First-principles data

Crystal  Symmetry  Method  Remark  Calculated electronic band gap [eV]  observed
LiScSeS  P3m1  DD-r²SCANH with spin-orbit coupling  -  2.98  -
MgHgSn2P4  I-4  DD-RSH-CAM with spin-orbit coupling  -  1.29  -
Pd2Tl  Pnma  DFT-r2SCAN  -  0.00  -
As2CdO6  P-31m  an optimally tuned hybrid with spin-orbit coupling  -  5.03  -
BeP2Si  I-42d  DFT-r2SCAN  -  1.47  -
CaO11Sn5  Cmcm  DFT-HSE06  -  2.28  -
In2STe2  Imm2  DFT-HSE06  -  1.87  -
Cl6Cs2Re  Fm-3m  r²SCAN+rVV10  -  1.86  -
Li2O3Pd  C2/m  DFT-HSE06  -  3.20  band gap = 2.29 eV (UV-vis diffuse reflectance)
Mg2S3Zn  Cmc2_1  DFT-HSE06  -  4.19  -
CaNi5Si2  I4/mmm  DFT-r2SCAN  -  0.00  -
Ba2Ta2O7  Cmcm  DFT-HSE06  -  4.50  -
Ga3Ge2O14Sr3Ta  P321  DFT-HSE06  -  5.37  -
B2NdRu2  Fddd  DFT-r2SCAN  4f levels left out  0.00  -
CuGaSe4Sn  I-4  DFT-HSE06  -  1.56  CuGaSe4Sn (tetragonal): band gap = 1.42 eV
OY  R-3m  DFT-r2SCAN  -  0.00  -
Ga2MgN4Sn  I-42m  G0W0 with spin-orbit coupling  -  2.66  -
AgInMgTe3  Cm  DD-r²SCANH with spin-orbit coupling  -  1.38  -
HfOZr3  C2/m  DFT-r2SCAN  -  0.00  -
AlBCu2S4  I-4  DFT-HSE06  -  2.98  -
Ca2CuFeO3Se  P4/nmm  DFT-r2SCAN  -  0.79  -
MgNa2O4Si  Pc  DFT-r2SCAN  -  4.56  -
AlAsGe  R3m  DFT-HSE06  -  1.18  -
Ba2O5Sc2  Ima2  DFT-HSE06  -  4.21  -
AsCuGa2Te2  I-4m2  DFT-r2SCAN  -  0.35  -
AgGaS3Zn  Cm  an optimally tuned hybrid with spin-orbit coupling  -  2.37  -
InPtY4  F-43m  DFT-r2SCAN  -  0.00  -
As4O11Ta2  P-1  DFT-r2SCAN  -  3.58  -
Li2O2Pt  Immm  DFT-HSE06  -  3.58  -
ordered AgTe0.5S1.5  Cc  DFT-HSE06  -  1.97  -
BaF8Y2  C2/m  TASK  -  9.58  -
Cu5PZn  P4/mmm  DFT-r2SCAN  -  0.00  -